{"formula": "Ge₃N₈Sn₃", "sg": "R3, No. 146", "xc": "PBE", "remark": "doubtful", "directional harmonic mean hole mass ⟨1/m_h*⟩⁻¹ [mₑ]": 1.690}
{"formula": "rutile (O₂Ti)", "xc": "CHGNet 0.3.0 (machine-learned potential)", "average volume per atom [Å^3/atom]": 11, "experiment": "volume 10.41 Å³/atom (diffraction)"}
{"formula": "AsGa₂Sb", "sg": "P4̄m2, No. 115", "xc": "LDA", "unit-cell edge length a [Å]": 4.136, "cell length c [Å]": 17.46, "density [g/cm3]": 5.606, "mean distance to the closest neighbouring atom [Å]": 2.520, "shortest As nearest-neighbour distance [Å]": 2.472, "maximum first-shell As–neighbour separation r_max [Å]": 2.475}
{"formula": "CoHfNiSi₂", "sg": "Cmme, No. 67", "xc": "PBEsol", "ΔH_f [eV/atom]": -0.8}
{"formula": "rock-salt PbTe", "sg": "Fm3̄m, No. 225", "case": "-1.5% biaxial strain in the (110) plane, other dimensions held", "xc": "PBE", "mean distance to the closest neighbouring atom [Å]": 3.232, "shortest Te nearest-neighbour distance [Å]": 3.232, "maximum first-shell Te–neighbour separation r_max [Å]": 3.257}
{"formula": "Al₂LaO₆Y", "sg": "P3̄m1, No. 164", "xc": "LDA", "directional harmonic mean hole mass ⟨1/m_h*⟩⁻¹ [mₑ]": 1.683}
{"formula": "GeSi₅", "sg": "I4̄m2, No. 119", "xc": "PBEsol", "remark": "without LO-TO splitting", "highest optical phonon frequency at Γ [cm⁻¹]": 495}
{"formula": "HfSe₈Sn₂Zr", "case": "2D slab, -1.2% uniaxial strain in its plane, at right angles to a shortest lattice vector", "xc": "PBE", "calculated energy gap [eV]": 0.0}
{"formula": "Pb₄SSe₂Te", "sg": "Cm, No. 8", "xc": "PET-OMat-S (machine-learned potential)", "ΔH_f [eV/atom]": -0.5}
{"formula": "1H-AlCaSi", "sg": "P6̄m2, No. 187", "case": "+1.5% biaxial strain in the (0001) plane, other dimensions held", "xc": "PBE", "remark": "without LO-TO splitting", "highest optical phonon frequency at Γ [cm⁻¹]": 417}
{"formula": "CoFePd₂", "sg": "P4/mmm, No. 123", "xc": "EAM (force field)", "Hill shear modulus [GPa]": 58.91, "Young's modulus (Voigt–Reuss–Hill average) [GPa]": 159.9, "c11 [GPa]": 236.4, "c12 [GPa]": 159.7, "c13 [GPa]": 167.1, "c33 [GPa]": 217.0}
{"formula": "cubic O₃W", "xc": "PBE", "calculated E_g (direct) [eV]": 1.645, "experiment": "O3W (P21/c): smallest direct gap 3.5 eV (direct optical gap, photoelectrochemical)"}
{"formula": "BGaP₂", "sg": "P3m1, No. 156", "xc": "vdW-DF-C09", "directional harmonic mean hole mass ⟨1/m_h*⟩⁻¹ [mₑ]": 0.322, "Hill shear modulus [GPa]": 77.65, "Young's modulus (Voigt–Reuss–Hill average) [GPa]": 187.3, "c11 [GPa]": 208.3, "c12 [GPa]": 49.13}
{"formula": "AlO₃Y", "sg": "Imma, No. 74", "xc": "r2SCAN", "shear sound speed (polycrystalline) [km s⁻¹]": 4.468, "Θ_D (elastic) [K]": 685.2, "experiment": "AlO3Y (perovskite structure, Pnma): transverse speed of sound 4.57 km/s (polycrystal)"}
{"formula": "tistarite (O₃Ti₂)", "case": "+1% biaxial strain in the (10-10) plane", "xc": "PBE", "strain energy [meV per atom]": 2.036, "average in-plane stress (tensile positive) [GPa]": 3.254}
{"formula": "C₆PbSi₅", "sg": "Cm, No. 8", "xc": "PBE", "calculated E_g (direct) [eV]": 1.049}